Simulation summary

crystal; symmetry; case; method; remark; calculated band gap [eV]; lab value
Ru2W2CN; No. 119; -; WC; -; 0.00; -
Y2PdN2; No. 139; -; WC; -; 0.00; -
Li3Nb3FeOs2Sn3; Imm2; -; N12-SX; -; 1.03; -
YScGe2O7; C2; -1.6% biaxial strain in the (001) plane; DD-RSH-CAM; -; 7.97; -
Zn4InGaO7; No. 194; -1.2% biaxial strain parallel to (11-20); GGA-PBEsol; -; 0.99; Zn4InGaO7 (amorphous): optical gap 2.85 eV (298 K, nominal target composition, film Zn content differs, Tauc plot)
zinc blende magnesium selenide; -; +1.5% biaxial strain parallel to (001); MN12-L; -; 3.23; unstrained MgSe (zincblende, F-43m): band gap 4.0 eV
DyIrSi3; No. 107; -2% strain applied along the [100] axis; MVS; -; 0.00; -
Sc2CS; No. 160; +2% biaxial strain parallel to (0001); LDA; doubtful: the gap is so narrow that the bands may be crossed or inverted; 0.06; -
VAu3; No. 166; -; optB86b-vdW; -; 0.00; -
L21 Co2FeAl; -; -; rMS-RPBEl; -; 0.00; -
chalcopyrite silver aluminum disulfide; No. 122; uniaxial ε_[001] = +2%, ε⊥ = 0; GGA-PBEsol; -; 1.75; unstrained AgAlS2 (chalcopyrite, I-42d): band gap 3.13 eV
Ga3PAs2; No. 139; lattice fixed to that of In3PAs2; LDA; -; 0.00; -
beta′-molybdic oxide; -; -; PBE0+SOC; -; 3.56; MoO3 (Pnma): band gap 2.8 eV (powder, diffuse reflectance)
GaAlBP3; Imm2; on the lattice of GaAlBAs3; rSCAN; -; 1.28; -
MgCrTeO6; No. 149; -; HSE; doubtful; 1.63; -
BaB2PbO6; R-3; +3% biaxial strain in the (10-10) plane, other dimensions held; HSE; -; 3.12; -
Sr2ScBiO6; No. 148; lattice fixed to that of Ba2ScBiO6; optPBE-vdW; -; 1.51; -
Hf2SnSSe5; P3m1; +2.4% uniaxial strain along [11-20]; RS-DDH; -; 1.04; -
AsSeCl; No. 12; -; MN12-SX; -; 1.66; -
V5Cu; No. 65; -; MVS; -; 0.00; -
Zr4PdAu; No. 123; -; HISS; -; 0.00; -
AuAlO2; No. 33; -; DD-r2SCANH; -; 3.98; -
Li2Ta2SeS3; P3m1; -0.75% uniaxial strain along [1-100]; HISS; -; 1.19; -
Ta2WMo; No. 123; -; HISS+SOC; -; 0.00; -